DFT results

| Crystal | Space group | System | Theory | Average volume per atom [Å³/atom] | measured |
|---|---|---|---|---|---|
| CdCN2 | R-3m | at 5 GPa | PET-MAD-S 1.6 (machine-learned potential) | 12.5 | CdCN2 (R-3m) at ambient pressure: volume 13.10 Å³/atom (diffraction) |